Crystal	Space group	Case	Theory	Volume [Å³/atom]	observed
trigonal La6TiNbBi10	P-31m	-	r2SCAN meta-GGA	30	-
hexagonal UZnGa	P63/mmc	-	DFT (PBEsol)	18	-
Pd2Ge	P4/nmm	-	MS2	15	-
hexagonal CsNbCl3	P63/mmc	-	DFT (PBEsol)	27	-
cubic TaVW2	Fm-3m	-	r2SCAN meta-GGA	16	-
triclinic C8H20Cu2I2N4S4	P-1	at 2 GPa	HSE06+D3	11	C8H20Cu2I2N4S4 (P-1) at ambient pressure: volume = 12.75 Å³/atom (296 K, diffraction)
trigonal CsInMo2O8	P-3m1	-2.4% uniaxial strain along [11-20]	r2SCAN meta-GGA	20	-
rhombohedral Ti3Te4	R-3	-	DFT (PBEsol)	27	-